Experimentally, NiTa2O6 (tri-rutile, P42/mnm) has an ordered moment of 1.93 μB (for Ni, 2 K, neutron powder diffraction). When NiTa2O6 (P-1) is calculated with HSE06, the largest spin moment on one atom is 1.693 μB.

We ran HSE06+D3(BJ) on MgSn5O6 (Cm, no. 8) (+0.8% [010] uniaxial strain) and found that its calculated smallest direct gap is 2.401 eV.

We ran RPBE on Ti2CoSi (F-43m) and found that its largest spin moment on one atom is 1.410 μB.

When InGa3As4 (Amm2, no. 38) (biaxial ε_∥ = +3%, (001) plane) is calculated with r²SCAN, the lowest optical phonon at the zone centre (negative if imaginary) is 52.52 cm⁻¹.

We ran PBEsol on TaPtAl2 (Pmc21, no. 26) (+1% [001] uniaxial strain) and found that its volume is 15.7 Å³/atom.

We ran MEAM (force field) on hcp Rh (P63/mmc) (+1.6% uniaxial strain along [11-20]) and found that its energy relative to the unstrained cell is 4.376 meV/atom and its uniaxial stress, positive in tension is 6.244 GPa.

Experiment gives unstrained GaAs (F-43m) a band gap of 1.42 eV (300 K). When GaAs (biaxial ε_∥ = -1%, (110) plane) is calculated with PBEsol, the calculated smallest direct gap is 0.481 eV.

We ran r²SCAN on δ-WN (+1% [1-100] uniaxial strain) and found that its density of states within about 0.2 eV of the Fermi level is 0.493 states/eV per atom, its mean Fermi velocity is 7.272 10⁵ m/s, its energy relative to the unstrained cell is 1.604 meV/atom and its uniaxial stress, positive in tension is 5.369 GPa.

When TiSiO4 (P-6m2) (+0.5% uniaxial strain along [11-20]) is calculated with PBE, the mean electronic relative permittivity is 2.595 and the long-wavelength refractive index (mean over directions) is 1.611.

We ran PET-MAD-S 1.6 (machine-learned potential) on LaZnSn (Ima2) (-1.6% uniaxial strain along [010]) and found that its volume is 26.1 Å³/atom.

We ran PBEsol on TaV2CN2 (Amm2) and found that its density of states within about 0.2 eV of the Fermi level is 0.606 states/eV per atom.

When MnZnTe2 (P-4m2, no. 115) (biaxial ε_∥ = +0.75%, (001) plane) is calculated with PBEsol, the largest spin moment on one atom is 4.014 μB, the energy relative to the unstrained cell is 0.431 meV/atom and the mean in-plane stress, positive in tension is 0.330 GPa.

We ran PBEsol on KScHf2O6 (Amm2, no. 38) (at the lattice parameters of KScTi2O6) (remark: doubtful) and found that its electron effective mass is 1.91 m_e.

When ScAlN2 (R-3m) (+1% uniaxial strain along [11-20]) is calculated with HSE06, the calculated smallest direct gap is 3.881 eV.

Experiment gives ZrO2 (P21/c) at ambient pressure a volume of 11.70 Å³/atom (diffraction). When monoclinic ZrO2 (under 12 GPa pressure) is calculated with PET-MAD-S 1.6+D3(BJ) (machine-learned potential), the volume is 10.8 Å³/atom.

We ran Tersoff (force field) on wurtzite ZnO (P63mc) (-0.5% uniaxial strain along [11-20]) and found that its energy relative to the unstrained cell is 0.138 meV/atom and its uniaxial stress, positive in tension is -0.790 GPa.

We ran LDA on Zn6S2Se3Te (P3m1) and found that its electron effective mass is 0.11 m_e.

We ran PBEsol on IrPt7 (Cmmm) (-1.5% biaxial strain in the (001) plane) and found that its volume is 14.7 Å³/atom.

We ran rev-vdW-DF2 on Pb3ZrTi2O9 (P4mm, no. 99) and found that its calculated smallest direct gap is 2.028 eV.

When a nanosheet of Mo2SeTe3 (+0.75% in-plane biaxial strain) is calculated with PBE+D3(BJ), the density of states within about 0.2 eV of the Fermi level is 0.323 states/eV per atom, the energy relative to the unstrained cell is 1.009 meV/atom and the mean in-plane stress, positive in tension is 1.563 N/m.

We ran PBE on Cd6Se5Te (Cm, no. 8) and found that its calculated band gap is 0.37 eV.

We ran PET-OMat-S (machine-learned potential) on In2GaAlP2As2 (Pm, no. 6) (46% unlike-species pairs, Pm ordering) and found that its volume is 25.0 Å³/atom.

When Ba10As5ClBr4 (R-3m, no. 166) is calculated with PET-OMat-S (machine-learned potential), the elastic constant C44 is 13.17 GPa, the Poisson's ratio (Hill average) is 0.252, the longitudinal speed of sound in a polycrystal is 3.045 km/s, the transverse speed of sound in a polycrystal is 1.753 km/s and the elastic Debye temperature is 170.1 K.

We ran rVV10 on CrPtS4 (P2/m) (+1% biaxial strain in the (100) plane) and found that its longest distance from Cr to its first shell of neighbours is 2.412 Å and its strain normal to the (100) plane is -1.040 %.

When BaPdZnAs2 (C2/m) (+2.4% biaxial strain in the (001) plane, other dimensions held) is calculated with PW91, the density of states within about 0.2 eV of the Fermi level is 0.486 states/eV per atom.

When WZn3 (Pm-3m, no. 221) is calculated with r²SCAN, the volume is 14.0 Å³/atom.

When Hf2TiN3 (I4/mmm) is calculated with PET-OMat-S (machine-learned potential), the formation energy is -1.80 eV/atom.

We ran GLLB-SC on NaSbTe2 (R-3m) (+3.6% uniaxial strain along [0001], other dimensions held) (remark: doubtful) and found that its hole mass (harmonic mean over directions) is 0.705 m_e.

We ran Stillinger-Weber (force field) on Cd3HgTe4 (Cm, no. 8) (biaxial ε_∥ = -1%, (100) plane) and found that its volume is 33.5 Å³/atom.

When GeSi5N8 (Pm, no. 6) is calculated with LDA, the calculated band gap is 3.85 eV.

We ran MACE-MPA-0 (machine-learned potential) on NaLiNb2O6 (R3) (remark: without LO-TO splitting) and found that its highest zone-center phonon is 871 cm-1.

We ran PBE on TiTa5C6 (P-3m1, no. 164) and found that its formation energy is -0.72 eV/atom.